First-principles data

Within PBEsol, Cs4SnTeS3 (Imm2) (Cm order with 33% unlike pairs) is found to have a cell volume per atom of 40.0 Å³ per atom. Within PBE+D3(BJ), WSTe (P-3m1) (P-3m1 ordering, 15% unlike pairs) is found to have a cell volume per atom of 20.6 Å³ per atom. GeSi3 (P3m1) (at 1 GPa) was studied in revPBE, where its cell volume per atom equals 21.2 Å³ per atom. Within PBE0, ZnBa3P2S (P4/mmm) is found to have a calculated electronic band gap of 1.64 eV. In experiments on BaS (Fm-3m) at ambient pressure, the volume is 32.58 Å³/atom (diffraction). rocksalt BaS (2 GPa) was studied in LDA, where its cell volume per atom equals 29.9 Å³ per atom. Within PBE+D3(BJ), Janus PtSSe (biaxially strained by +2.4% in the (0001) plane) is found to have a lattice constant a of 3.766 angstrom, a c-axis lattice parameter of 4.555 angstrom, a ρ_calc of 9.088 g/cm^3, a mean NN distance of 2.472 angstrom, a shortest Pt nearest-neighbour distance of 2.452 angstrom and a longest Pt bond length in the first coordination shell of 2.514 angstrom. WTiN (P31m) (biaxially strained by +2.4% in the (0001) plane) was studied in PET-MAD-S 1.6 (machine-learned potential), where its total energy per atom referenced to zero strain equals 15.18 meV per atom and its mean in-plane stress (negative in compression) equals 8.837 GPa. Within PBEsol, ReW2 (Fmmm) is found to have a lattice constant a of 3.126 angstrom, a cell length b of 4.439 angstrom, a c-axis lattice parameter of 13.28 angstrom, a ρ_calc of 19.96 g/cm^3, a mean NN distance of 2.699 angstrom and a shortest Re nearest-neighbour distance of 2.699 angstrom.